Computed values

[PET-OMAD-S (machine-learned potential)] α-AlH3, uniaxially strained by +2% along [0001]: volume = 8 Å³ per atom; vs expt.: unstrained AlH3 (Pnnm): volume = 9.52 Å³/atom (293 K, diffraction)